Compound  Space group  System  Functional  Remark  Result  measured
Be1 P2 Sn1  I-42d  temperature: 300  DFT-r2SCAN  -  highest principal lattice thermal conductivity (LTC) at room temperature from an r2SCAN phonon BTE calculation 36.93 W/(m K); isotropic average of the lattice thermal conductivity tensor at room temperature without isotopic disorder (phonon Boltzmann equation, r2SCAN meta-GGA) 42.21 W/(m K); τ_4ph⁻¹/τ_tot⁻¹ for heat-carrying modes (r2SCAN-BTE, T = 300 K) 6.6 %; mean free path above which phonons carry half of the heat at room temperature (Boltzmann transport, r²SCAN) 435.7 nm; lattice thermal conductivity along the a axis at room temperature from the Boltzmann transport equation with r2SCAN 36.93 W/(m K); BTE-calculated b-direction phonon thermal conductivity κ_ph at room temperature in r2SCAN 36.93 W/(m K)  -
Be2 S1 Se2 Zn1  Imm2  temperature: 300  DFT-r2SCAN  -  highest principal lattice thermal conductivity (LTC) at room temperature from an r2SCAN phonon BTE calculation 30.90 W/(m K); isotropic average of the lattice thermal conductivity tensor at room temperature without isotopic disorder (phonon Boltzmann equation, r2SCAN meta-GGA) 28.32 W/(m K); τ_4ph⁻¹/τ_tot⁻¹ for heat-carrying modes (r2SCAN-BTE, T = 300 K) 5.6 %; mean free path above which phonons carry half of the heat at room temperature (Boltzmann transport, r²SCAN) 246.8 nm; lattice thermal conductivity along the a axis at room temperature from the Boltzmann transport equation with r2SCAN 23.48 W/(m K); BTE-calculated b-direction phonon thermal conductivity κ_ph at room temperature in r2SCAN 30.90 W/(m K)  -
HgSbO3  P41212  temperature: 300  DFT-r2SCAN  -  highest principal lattice thermal conductivity (LTC) at room temperature from an r2SCAN phonon BTE calculation 1.44 W/(m K); isotropic average of the lattice thermal conductivity tensor at room temperature without isotopic disorder (phonon Boltzmann equation, r2SCAN meta-GGA) 1.18 W/(m K); τ_4ph⁻¹/τ_tot⁻¹ for heat-carrying modes (r2SCAN-BTE, T = 300 K) 14.2 %; mean free path above which phonons carry half of the heat at room temperature (Boltzmann transport, r²SCAN) 2.6 nm; lattice thermal conductivity along the a axis at room temperature from the Boltzmann transport equation with r2SCAN 1.05 W/(m K); BTE-calculated b-direction phonon thermal conductivity κ_ph at room temperature in r2SCAN 1.05 W/(m K)  -
MgVS2  R-3m  temperature: 300  r2SCAN+rVV10  without scattering by spins  highest principal lattice thermal conductivity (LTC) at room temperature from an r2SCAN phonon BTE calculation 12.42 W/(m K); isotropic average of the lattice thermal conductivity tensor at room temperature without isotopic disorder (phonon Boltzmann equation, r2SCAN meta-GGA) 12.68 W/(m K); lattice thermal conductivity along the a axis at room temperature from the Boltzmann transport equation with r2SCAN 12.42 W/(m K); BTE-calculated b-direction phonon thermal conductivity κ_ph at room temperature in r2SCAN 12.42 W/(m K); c-axis κ_lat at room temperature from first-principles Boltzmann transport (r²SCAN) 12.24 W/(m K)  -
calcite-type chromium(III) borate  -  temperature: 300  DFT-r2SCAN  without scattering by spins  highest principal lattice thermal conductivity (LTC) at room temperature from an r2SCAN phonon BTE calculation 50.75 W/(m K); isotropic average of the lattice thermal conductivity tensor at room temperature without isotopic disorder (phonon Boltzmann equation, r2SCAN meta-GGA) 50.10 W/(m K); lattice thermal conductivity along the a axis at room temperature from the Boltzmann transport equation with r2SCAN 50.75 W/(m K); BTE-calculated b-direction phonon thermal conductivity κ_ph at room temperature in r2SCAN 50.75 W/(m K); c-axis κ_lat at room temperature from first-principles Boltzmann transport (r²SCAN) 45.48 W/(m K)  -
TlScSe2  R-3m  temperature: 300  DFT-r2SCAN  -  highest principal lattice thermal conductivity (LTC) at room temperature from an r2SCAN phonon BTE calculation 1.57 W/(m K); isotropic average of the lattice thermal conductivity tensor at room temperature without isotopic disorder (phonon Boltzmann equation, r2SCAN meta-GGA) 1.34 W/(m K); τ_4ph⁻¹/τ_tot⁻¹ for heat-carrying modes (r2SCAN-BTE, T = 300 K) 25.0 %; mean free path above which phonons carry half of the heat at room temperature (Boltzmann transport, r²SCAN) 3.3 nm; lattice thermal conductivity along the a axis at room temperature from the Boltzmann transport equation with r2SCAN 1.57 W/(m K); BTE-calculated b-direction phonon thermal conductivity κ_ph at room temperature in r2SCAN 1.57 W/(m K)  -
Li2 N4 S1 Si1  I-4  temperature: 300  DFT-r2SCAN  -  highest principal lattice thermal conductivity (LTC) at room temperature from an r2SCAN phonon BTE calculation 40.97 W/(m K); isotropic average of the lattice thermal conductivity tensor at room temperature without isotopic disorder (phonon Boltzmann equation, r2SCAN meta-GGA) 38.03 W/(m K); τ_4ph⁻¹/τ_tot⁻¹ for heat-carrying modes (r2SCAN-BTE, T = 300 K) 4.2 %; mean free path above which phonons carry half of the heat at room temperature (Boltzmann transport, r²SCAN) 69.0 nm; lattice thermal conductivity along the a axis at room temperature from the Boltzmann transport equation with r2SCAN 34.38 W/(m K); BTE-calculated b-direction phonon thermal conductivity κ_ph at room temperature in r2SCAN 34.38 W/(m K)  -
potassium orthostannate (K4SnO4)  P-1  temperature: 300  DFT-r2SCAN  -  highest principal lattice thermal conductivity (LTC) at room temperature from an r2SCAN phonon BTE calculation 1.48 W/(m K); isotropic average of the lattice thermal conductivity tensor at room temperature without isotopic disorder (phonon Boltzmann equation, r2SCAN meta-GGA) 1.27 W/(m K); τ_4ph⁻¹/τ_tot⁻¹ for heat-carrying modes (r2SCAN-BTE, T = 300 K) 15.0 %; mean free path above which phonons carry half of the heat at room temperature (Boltzmann transport, r²SCAN) 11.1 nm; lattice thermal conductivity along the a axis at room temperature from the Boltzmann transport equation with r2SCAN 1.19 W/(m K); BTE-calculated b-direction phonon thermal conductivity κ_ph at room temperature in r2SCAN 1.38 W/(m K)  -
trigonal LN  -  -  DFT-r2SCAN  -  highest principal lattice thermal conductivity (LTC) at room temperature from an r2SCAN phonon BTE calculation 5.52 W/(m K)  -
Mg2Pt3O8  R-3m  -  DFT-r2SCAN  -  highest principal lattice thermal conductivity (LTC) at room temperature from an r2SCAN phonon BTE calculation 25.97 W/(m K)  -
rutile-type zinc difluoride  -  temperature: 300  DFT-r2SCAN  -  highest principal lattice thermal conductivity (LTC) at room temperature from an r2SCAN phonon BTE calculation 9.28 W/(m K); isotropic average of the lattice thermal conductivity tensor at room temperature without isotopic disorder (phonon Boltzmann equation, r2SCAN meta-GGA) 7.84 W/(m K); τ_4ph⁻¹/τ_tot⁻¹ for heat-carrying modes (r2SCAN-BTE, T = 300 K) 12.4 %; mean free path above which phonons carry half of the heat at room temperature (Boltzmann transport, r²SCAN) 11.9 nm; lattice thermal conductivity along the a axis at room temperature from the Boltzmann transport equation with r2SCAN 6.99 W/(m K); BTE-calculated b-direction phonon thermal conductivity κ_ph at room temperature in r2SCAN 6.99 W/(m K)  -
Cs4ZnSnBi2Te2  C2  -  DFT-r2SCAN  -  highest principal lattice thermal conductivity (LTC) at room temperature from an r2SCAN phonon BTE calculation 0.47 W/(m K)  -
hexagonal tungsten bronze-type aluminum trifluoride  -  -  DFT-r2SCAN  -  highest principal lattice thermal conductivity (LTC) at room temperature from an r2SCAN phonon BTE calculation 13.40 W/(m K)  -
Gd1 Lu1 O4  Cm  temperature: 300  DFT-r2SCAN  without scattering by spins  highest principal lattice thermal conductivity (LTC) at room temperature from an r2SCAN phonon BTE calculation 16.02 W/(m K); isotropic average of the lattice thermal conductivity tensor at room temperature without isotopic disorder (phonon Boltzmann equation, r2SCAN meta-GGA) 14.88 W/(m K); lattice thermal conductivity along the a axis at room temperature from the Boltzmann transport equation with r2SCAN 15.54 W/(m K); BTE-calculated b-direction phonon thermal conductivity κ_ph at room temperature in r2SCAN 15.39 W/(m K); c-axis κ_lat at room temperature from first-principles Boltzmann transport (r²SCAN) 13.24 W/(m K)  -
Ac1 Cd1 O1 P1  R-3m  -  DFT-r2SCAN  -  highest principal lattice thermal conductivity (LTC) at room temperature from an r2SCAN phonon BTE calculation 6.92 W/(m K)  -
cubic boron monoarsenide  -  temperature: 300  r2SCAN+rVV10  -  highest principal lattice thermal conductivity (LTC) at room temperature from an r2SCAN phonon BTE calculation 1426.45 W/(m K); isotropic average of the lattice thermal conductivity tensor at room temperature without isotopic disorder (phonon Boltzmann equation, r2SCAN meta-GGA) 1673.23 W/(m K); 4-phonon to total scattering rate ratio τ_4ph⁻¹/τ_tot⁻¹ for heat-carrying modes at room temperature (r2SCAN with dispersion correction) 24 %; mean free path above which phonons carry half of the heat at room temperature (Boltzmann transport, r²SCAN) 1286.4 nm; lattice thermal conductivity along the a axis at room temperature from the Boltzmann transport equation with r2SCAN 1426.45 W/(m K); BTE-calculated b-direction phonon thermal conductivity κ_ph at room temperature in r2SCAN 1426.45 W/(m K)  thermal conductivity 1300 W/(m K) (cubic)
N2 Nb1 Y1  R3m  -  DFT-r2SCAN  -  highest principal lattice thermal conductivity (LTC) at room temperature from an r2SCAN phonon BTE calculation 60.14 W/(m K); phonon thermal conductivity divided by linear expansion coefficient at room temperature from r2SCAN 9.75 MW/m  -
Li1 Mg1 S3 Tm1  Imm2  temperature: 300  r2SCAN+rVV10  -  highest principal lattice thermal conductivity (LTC) at room temperature from an r2SCAN phonon BTE calculation 4.68 W/(m K); isotropic average of the lattice thermal conductivity tensor at room temperature without isotopic disorder (phonon Boltzmann equation, r2SCAN meta-GGA) 3.80 W/(m K); τ_4ph⁻¹/τ_tot⁻¹ for heat-carrying modes (r2SCAN-BTE, T = 300 K) 11.7 %; mean free path above which phonons carry half of the heat at room temperature (Boltzmann transport, r²SCAN) 24.2 nm; lattice thermal conductivity along the a axis at room temperature from the Boltzmann transport equation with r2SCAN 4.55 W/(m K); BTE-calculated b-direction phonon thermal conductivity κ_ph at room temperature in r2SCAN 4.68 W/(m K)  -
magnesium polonide (MgPo)  R-3m  temperature: 300  r2SCAN+rVV10  -  highest principal lattice thermal conductivity (LTC) at room temperature from an r2SCAN phonon BTE calculation 1.86 W/(m K); isotropic average of the lattice thermal conductivity tensor at room temperature without isotopic disorder (phonon Boltzmann equation, r2SCAN meta-GGA) 1.67 W/(m K); τ_4ph⁻¹/τ_tot⁻¹ for heat-carrying modes (r2SCAN-BTE, T = 300 K) 13.9 %; mean free path above which phonons carry half of the heat at room temperature (Boltzmann transport, r²SCAN) 13.8 nm; lattice thermal conductivity along the a axis at room temperature from the Boltzmann transport equation with r2SCAN 1.57 W/(m K); BTE-calculated b-direction phonon thermal conductivity κ_ph at room temperature in r2SCAN 1.57 W/(m K)  -
As5 Cd1 Cu1 Ge1 Si1 Sn1  P1  temperature: 300  r2SCAN+rVV10  -  highest principal lattice thermal conductivity (LTC) at room temperature from an r2SCAN phonon BTE calculation 7.56 W/(m K); isotropic average of the lattice thermal conductivity tensor at room temperature without isotopic disorder (phonon Boltzmann equation, r2SCAN meta-GGA) 7.47 W/(m K); τ_4ph⁻¹/τ_tot⁻¹ for heat-carrying modes (r2SCAN-BTE, T = 300 K) 9.5 %; mean free path above which phonons carry half of the heat at room temperature (Boltzmann transport, r²SCAN) 223.1 nm; lattice thermal conductivity along the a axis at room temperature from the Boltzmann transport equation with r2SCAN 7.29 W/(m K); BTE-calculated b-direction phonon thermal conductivity κ_ph at room temperature in r2SCAN 7.33 W/(m K)  -
Al1 Ga1 O6 Te1  P-31c  -  DFT-r2SCAN  -  highest principal lattice thermal conductivity (LTC) at room temperature from an r2SCAN phonon BTE calculation 13.48 W/(m K)  -
half-Heusler TiNiPb  F-43m  temperature: 300  DFT-r2SCAN  -  highest principal lattice thermal conductivity (LTC) at room temperature from an r2SCAN phonon BTE calculation 18.76 W/(m K); isotropic average of the lattice thermal conductivity tensor at room temperature without isotopic disorder (phonon Boltzmann equation, r2SCAN meta-GGA) 19.76 W/(m K); τ_4ph⁻¹/τ_tot⁻¹ for heat-carrying modes (r2SCAN-BTE, T = 300 K) 17.0 %; mean free path above which phonons carry half of the heat at room temperature (Boltzmann transport, r²SCAN) 99.0 nm; lattice thermal conductivity along the a axis at room temperature from the Boltzmann transport equation with r2SCAN 18.76 W/(m K); BTE-calculated b-direction phonon thermal conductivity κ_ph at room temperature in r2SCAN 18.76 W/(m K)  -
Co1 S2 Zn1  I-42d  temperature: 300  r2SCAN+rVV10  without scattering by spins  highest principal lattice thermal conductivity (LTC) at room temperature from an r2SCAN phonon BTE calculation 36.75 W/(m K); isotropic average of the lattice thermal conductivity tensor at room temperature without isotopic disorder (phonon Boltzmann equation, r2SCAN meta-GGA) 39.36 W/(m K); lattice thermal conductivity along the a axis at room temperature from the Boltzmann transport equation with r2SCAN 36.27 W/(m K); BTE-calculated b-direction phonon thermal conductivity κ_ph at room temperature in r2SCAN 36.27 W/(m K); c-axis κ_lat at room temperature from first-principles Boltzmann transport (r²SCAN) 36.75 W/(m K)  -
Al2 As1 Ge1 K1  Pnma  -  r2SCAN+rVV10  -  highest principal lattice thermal conductivity (LTC) at room temperature from an r2SCAN phonon BTE calculation 8.71 W/(m K)  -
calcite-type scandium orthoborate  -  temperature: 300  DFT-r2SCAN  -  highest principal lattice thermal conductivity (LTC) at room temperature from an r2SCAN phonon BTE calculation 18.34 W/(m K); isotropic average of the lattice thermal conductivity tensor at room temperature without isotopic disorder (phonon Boltzmann equation, r2SCAN meta-GGA) 18.13 W/(m K); τ_4ph⁻¹/τ_tot⁻¹ for heat-carrying modes (r2SCAN-BTE, T = 300 K) 4.7 %; mean free path above which phonons carry half of the heat at room temperature (Boltzmann transport, r²SCAN) 33.0 nm; lattice thermal conductivity along the a axis at room temperature from the Boltzmann transport equation with r2SCAN 18.34 W/(m K); BTE-calculated b-direction phonon thermal conductivity κ_ph at room temperature in r2SCAN 18.34 W/(m K)  thermal conductivity 23 W/(m K) (along c, 300 K, absolute steady-state longitudinal heat flow)
Au1 In1 Sb8 Zn2  P21  temperature: 300  DFT-r2SCAN  -  highest principal lattice thermal conductivity (LTC) at room temperature from an r2SCAN phonon BTE calculation 2.80 W/(m K); isotropic average of the lattice thermal conductivity tensor at room temperature without isotopic disorder (phonon Boltzmann equation, r2SCAN meta-GGA) 2.58 W/(m K); τ_4ph⁻¹/τ_tot⁻¹ for heat-carrying modes (r2SCAN-BTE, T = 300 K) 11.1 %; mean free path above which phonons carry half of the heat at room temperature (Boltzmann transport, r²SCAN) 191.2 nm; lattice thermal conductivity along the a axis at room temperature from the Boltzmann transport equation with r2SCAN 2.65 W/(m K); BTE-calculated b-direction phonon thermal conductivity κ_ph at room temperature in r2SCAN 2.40 W/(m K)  -
calcite-type GaBO3  R-3c  temperature: 300  DFT-r2SCAN  -  highest principal lattice thermal conductivity (LTC) at room temperature from an r2SCAN phonon BTE calculation 17.53 W/(m K); isotropic average of the lattice thermal conductivity tensor at room temperature without isotopic disorder (phonon Boltzmann equation, r2SCAN meta-GGA) 17.48 W/(m K); τ_4ph⁻¹/τ_tot⁻¹ for heat-carrying modes (r2SCAN-BTE, T = 300 K) 2.8 %; mean free path above which phonons carry half of the heat at room temperature (Boltzmann transport, r²SCAN) 39.0 nm; lattice thermal conductivity along the a axis at room temperature from the Boltzmann transport equation with r2SCAN 16.95 W/(m K); BTE-calculated b-direction phonon thermal conductivity κ_ph at room temperature in r2SCAN 16.95 W/(m K)  -
sulvanite-type copper tantalum telluride  -  temperature: 300  DFT-r2SCAN  -  highest principal lattice thermal conductivity (LTC) at room temperature from an r2SCAN phonon BTE calculation 4.42 W/(m K); isotropic average of the lattice thermal conductivity tensor at room temperature without isotopic disorder (phonon Boltzmann equation, r2SCAN meta-GGA) 4.47 W/(m K); τ_4ph⁻¹/τ_tot⁻¹ for heat-carrying modes (r2SCAN-BTE, T = 300 K) 8.2 %; mean free path above which phonons carry half of the heat at room temperature (Boltzmann transport, r²SCAN) 70.6 nm; lattice thermal conductivity along the a axis at room temperature from the Boltzmann transport equation with r2SCAN 4.42 W/(m K); BTE-calculated b-direction phonon thermal conductivity κ_ph at room temperature in r2SCAN 4.42 W/(m K)  -
Ge1 N4 Sn1 Zn2  I-42m  temperature: 300  r2SCAN+rVV10  -  highest principal lattice thermal conductivity (LTC) at room temperature from an r2SCAN phonon BTE calculation 52.23 W/(m K); isotropic average of the lattice thermal conductivity tensor at room temperature without isotopic disorder (phonon Boltzmann equation, r2SCAN meta-GGA) 57.18 W/(m K); τ_4ph⁻¹/τ_tot⁻¹ for heat-carrying modes (r2SCAN-BTE, T = 300 K) 3.9 %; mean free path above which phonons carry half of the heat at room temperature (Boltzmann transport, r²SCAN) 275.6 nm; lattice thermal conductivity along the a axis at room temperature from the Boltzmann transport equation with r2SCAN 52.23 W/(m K); BTE-calculated b-direction phonon thermal conductivity κ_ph at room temperature in r2SCAN 52.23 W/(m K)  -
Be1 N2 Sn1  Pna21  temperature: 300  DFT-r2SCAN  -  highest principal lattice thermal conductivity (LTC) at room temperature from an r2SCAN phonon BTE calculation 21.71 W/(m K); isotropic average of the lattice thermal conductivity tensor at room temperature without isotopic disorder (phonon Boltzmann equation, r2SCAN meta-GGA) 22.05 W/(m K); τ_4ph⁻¹/τ_tot⁻¹ for heat-carrying modes (r2SCAN-BTE, T = 300 K) 1.4 %; mean free path above which phonons carry half of the heat at room temperature (Boltzmann transport, r²SCAN) 149.8 nm; lattice thermal conductivity along the a axis at room temperature from the Boltzmann transport equation with r2SCAN 17.42 W/(m K); BTE-calculated b-direction phonon thermal conductivity κ_ph at room temperature in r2SCAN 21.56 W/(m K)  -
Ag3 Au3 Nb2 Te8  R3m  temperature: 300  r2SCAN+rVV10  -  highest principal lattice thermal conductivity (LTC) at room temperature from an r2SCAN phonon BTE calculation 1.99 W/(m K); isotropic average of the lattice thermal conductivity tensor at room temperature without isotopic disorder (phonon Boltzmann equation, r2SCAN meta-GGA) 1.97 W/(m K); τ_4ph⁻¹/τ_tot⁻¹ for heat-carrying modes (r2SCAN-BTE, T = 300 K) 23.6 %; mean free path above which phonons carry half of the heat at room temperature (Boltzmann transport, r²SCAN) 92.4 nm; lattice thermal conductivity along the a axis at room temperature from the Boltzmann transport equation with r2SCAN 1.95 W/(m K); BTE-calculated b-direction phonon thermal conductivity κ_ph at room temperature in r2SCAN 1.95 W/(m K)  -
GaAl3As4  P-43m  temperature: 300  DFT-r2SCAN  -  highest principal lattice thermal conductivity (LTC) at room temperature from an r2SCAN phonon BTE calculation 48.66 W/(m K); isotropic average of the lattice thermal conductivity tensor at room temperature without isotopic disorder (phonon Boltzmann equation, r2SCAN meta-GGA) 49.46 W/(m K); τ_4ph⁻¹/τ_tot⁻¹ for heat-carrying modes (r2SCAN-BTE, T = 300 K) 11.1 %; mean free path above which phonons carry half of the heat at room temperature (Boltzmann transport, r²SCAN) 296.0 nm; lattice thermal conductivity along the a axis at room temperature from the Boltzmann transport equation with r2SCAN 48.66 W/(m K); BTE-calculated b-direction phonon thermal conductivity κ_ph at room temperature in r2SCAN 48.66 W/(m K)  -